DFT results

LiBiO3 (space group #148)
functional: r²SCAN
computed energy gap: 1.74 eV
lab value: LiBiO3 (Pccn): optical gap = 1.7 eV (diffuse reflectance)

Y3AlO6 (space group #8), +1.2% biaxial strain in the (001) plane
functional: HSE06@PBE
computed smallest valence-to-conduction band gap at the same k-point: 5.522 eV

Hf3NbC4 (space group #221)
functional: MACE-MPA-0 (machine-learned potential)
mean atomic volume: 12.3 Å³ per atom

Ag3Ni (space group #221)
functional: SevenNet-0 (machine-learned potential)
mean atomic volume: 16.2 Å³ per atom

Ge2N2O (space group #36)
functional: SevenNet-0+D3(BJ) (machine-learned potential)
formation enthalpy: -0.65 eV per atom

HfZrTi2O8 (space group Pmmm)
functional: PBE
remark: doubtful
conduction-band effective mass: 1.03 m_e

WSSe (space group P-3m1), -1.2% biaxial strain in the (0001) plane
functional: GFN1-xTB (tight binding)
E_strain: 3.645 meV/atom
mean in-plane stress σ∥ (positive = tensile): -2.768 GPa

In3PAsSb (space group #156)
functional: PBEsol
remark: doubtful
Hill-averaged shear modulus GH: 21.43 GPa
VRH Young's modulus: 56.60 GPa
elastic stiffness c11: 82.35 GPa
elastic stiffness c12: 43.03 GPa
elastic stiffness c13: 30.64 GPa
elastic stiffness c33: 100.4 GPa

HfCoGe2Si2 (space group #160)
functional: r²SCAN
mean atomic volume: 16.1 Å³ per atom

SiO2 (space group #63), -0.5% biaxial strain in the (100) plane
functional: PBEsol
mean atomic volume: 18.9 Å³ per atom
lab value: unstrained SiO2 (P3221): volume = 12.54 Å³/atom (diffraction)

WTiSe2Te2 (space group #187), +1.5% biaxial strain in the (0001) plane, other dimensions held
functional: PBE+rVV10L
computed energy gap: 0.00 eV

ordered W0.5Mo0.5S2 (space group #187), +3% biaxial strain in the (0001) plane
functional: PET-OMat-S+D3(BJ) (machine-learned potential)
E_strain: 25.41 meV/atom
mean in-plane stress σ∥ (positive = tensile): 7.476 GPa